DFT results

Compound & Space group & System & measured & Functional & Remark & Result \\
\hline
AlNiRuMn & F-43m, No. 216 & +0.75% uniaxial strain along [001] & - & WC & - & density of states within about 0.2 eV of the Fermi level 0.656 states/eV per atom; mean Fermi velocity 1.543 10⁵ m/s; spin polarisation near the Fermi level 73.05 %; largest spin moment on one atom 3.038 μB \\
YSbOS2 & P4/nmm, No. 129 & - & - & r²SCAN+D3(BJ) & - & volume 20.2 Å³ per atom \\
TiAs2O6F2 & P-3, No. 147 & - & - & rVV10 & - & energy of formation -1.96 eV per atom \\
AlIn3Sb2As2 & C2, No. 5 & - & - & DFT (PBEsol) & without LO-TO splitting & top optical phonon 330 cm⁻¹ \\
ZnCu4Mg & F-43m, No. 216 & - & - & r2SCAN meta-GGA & - & volume 13.4 Å³ per atom \\
Ga2MgS3Te & P1, No. 1 & - & - & DFT-LDA & - & mean electron mass 0.21 electron masses \\
IrZrCa & P4/nmm, No. 129 & - & - & DFT-LDA & - & volume 23.2 Å³ per atom \\
TeN2 & Fd-3m & - & - & r2SCAN meta-GGA & doubtful & lattice constant a 8.536 Å \\
ZrHfY & P3m1, No. 156 & - & - & DFT (PBEsol) & doubtful & resistivity at 300 K 79.7 μΩ cm \\
Sn3ScC3N & Pm, No. 6 & - & - & SevenNet-0 (machine-learned potential) & - & energy of formation 0.26 eV per atom \\
PbGe9 & Cm, No. 8 & - & - & r2SCAN meta-GGA & - & mean distance from the Pb site to its 4 nearest neighbours 2.681 Å \\
Cs2Sb2OTe3 & P1, No. 1 & - & - & DFT (PBEsol) & - & volume 38.1 Å³ per atom \\
Tl4CdP4S & R3m, No. 160 & at 1.5 GPa & - & r²SCAN+SOC & - & theoretical band gap 0.00 eV \\
Y2BaO3 & C2/m, No. 12 & - & - & DFT (PBEsol) & - & density of states within about 0.4 eV of the Fermi level 0.356 states/eV per atom; shear modulus (Hill average) 77.44 GPa; Young's modulus (Hill average) 190.1 GPa; highest zone-centre vibration of the computed cell 374.3 cm⁻¹; Poisson's ratio (Hill average) 0.228; longitudinal speed of sound in a polycrystal 5.794 km/s \\
MoAl5 & Amm2 & - & - & HSE06 hybrid DFT & - & theoretical band gap 0.00 eV \\
AlYLaCd & F-43m, No. 216 & on the lattice of MgLaYAl & - & r2SCAN meta-GGA & - & density of states within about 0.2 eV of the Fermi level 0.709 states/eV per atom; mean Fermi velocity 3.429 10⁵ m/s \\
In2Y2BN5 & R-3m, No. 166 & - & - & HSE06 hybrid DFT & - & theoretical band gap 1.67 eV \\
SeO2 & C2/c, No. 15 & - & - & HSE06+D3(BJ) & doubtful: it relaxed to a cell whose proportions differ from the given one's by over 8% & theoretical band gap 4.14 eV \\
SnCsFBr2 & P21/m, No. 11 & at 6 GPa & - & HSE06 hybrid DFT & - & theoretical smallest direct gap 3.717 eV \\
CaOBr & C2/m, No. 12 & - & - & DFT-LDA & - & lowest optical phonon at the zone centre (negative if imaginary) 68.25 cm⁻¹ \\
Zn5S3Te2 & R3m, No. 160 & - & - & AM05 & doubtful: it includes the strain energy of another functional's geometry & energy of formation -0.55 eV per atom \\
Ni2Ge2STe3 & R3m, No. 160 & - & - & r2SCAN meta-GGA & - & density of states within about 0.2 eV of the Fermi level 0.394 states/eV per atom \\
Ga2Al2N3P & Cmm2 & - & - & PBEsol+D3(BJ) & - & theoretical band gap 0.20 eV \\
Ba2SeTe & P4/mmm, No. 123 & - & - & DFT (PBEsol) & - & lowest optical phonon at the zone centre (negative if imaginary) 44.69 cm⁻¹; mean lattice thermal conductivity at 300 K 3.490 W/(m K); lattice thermal conductivity across the c axis at 300 K 3.610 W/(m K); lattice thermal conductivity along the c axis at 300 K 3.250 W/(m K); mean lattice thermal conductivity at 300 K with a single isotope of each element 3.532 W/(m K) \\
AlGa2In2Sb5 & I-4m2, No. 119 & - & - & DFT-LDA & doubtful: it includes the strain energy of another functional's geometry & energy of formation -0.12 eV per atom \\
SrS2 & I4/mcm, No. 140 & at 4.5 GPa & - & HSE06+BSE & - & refractive index at 589 nm with excitons 2.508 \\
Ba2V3O9 & P21 & +0.75% uniaxial strain along [001] & - & DFT (PBEsol) & - & net moment 0.07 μB per atom \\
RuTiGe & P-62m, No. 189 & - & - & r2SCAN meta-GGA & - & density of states within about 0.2 eV of the Fermi level 0.556 states/eV per atom \\
Al4Pd3Fe & P4/mmm, No. 123 & - & - & SevenNet-0 (machine-learned potential) & without LO-TO splitting & top optical phonon 336 cm⁻¹ \\
NbCuO3 & C2/m, No. 12 & +1% biaxial strain in the (001) plane & unstrained NbCuO3 (C2/m): volume 13.54 Å³/atom (diffraction) & DFT (PBEsol) & - & volume 14.1 Å³ per atom \\
Hf3Si2 & P4/mbm, No. 127 & -3% biaxial strain in the (110) plane & - & DFT (PBEsol) & - & density of states within about 0.2 eV of the Fermi level 0.642 states/eV per atom; energy relative to the unstrained cell 29.50 meV/atom; mean in-plane stress, positive in tension -9.559 GPa \\
Al2Au3 & I4/mmm, No. 139 & - & - & r²SCAN+rVV10 & doubtful: it includes the strain energy of another functional's geometry & energy of formation -0.31 eV per atom \\